First-principles data

compound	symmetry	case	method	remark	highest zone-center phonon [cm⁻¹]	experimental value
V5Al	Cmmm	-	HSE06	without LO-TO splitting	390	-
Zr2TaNbGe2	Immm	(001) plane strained biaxially by -1.5%	PET-OMat-S (machine-learned potential)	without LO-TO splitting	281	-
WPd3	I4/mmm	-	PBEsol	without LO-TO splitting	230	-
ordered ZnS0.8Te0.2	P3m1	-3% uniaxial deformation along [1-100]	HSE06	without LO-TO splitting	342	-
ordered Mg0.25Zn0.75Te	P3m1	-	r2SCAN	without LO-TO splitting	282	-
AgAlO2	Pna21	-3.6% biaxial strain in the (001) plane	r2SCAN	without LO-TO splitting	882	unstrained AgAlO2 (3-layer polytype, R-3m): highest zone-centre phonon 711 cm⁻¹ (powder, Raman)
2H-cuprous aluminate	P63/mmc	(10-10) plane strained biaxially by -0.8%	rigid-ion Morse (force field)	without LO-TO splitting	1016	unstrained CuAlO2 (delafossite, R-3m): highest zone-centre phonon 767 cm⁻¹ (powder, Raman spectroscopy)
SiCl4 (tetrachlorosilane)	I-42m	-	HSE06+D3	without LO-TO splitting	599	-
ZnB2GeO6	R-3	-	r2SCAN	without LO-TO splitting	1248	-
ordered Rb0.5K0.5O3	C2/m	-	r2SCAN	without LO-TO splitting	1360	-
CO2	Pnma	-	HSE06+D3	without LO-TO splitting	2479	CO2 (alpha-CO2 (cubic), Pa-3): highest zone-centre phonon 2344 cm⁻¹ (film, 65 K, infrared transmission spectroscopy)
HfZrAl	P63/mmc	-	PET-OMat-S (machine-learned potential)	without LO-TO splitting	292	-
HfZrCoNi	Amm2	(001) plane strained biaxially by -1%	PBEsol	without LO-TO splitting	229	-
MgZr3	I4/mmm	-	BEEF-vdW	without LO-TO splitting	264	-
RbCsAg3AuAs2	Cm	-	r2SCAN	without LO-TO splitting	290	-
KAgBiCl6	C2	-	PBEsol	without LO-TO splitting	255	-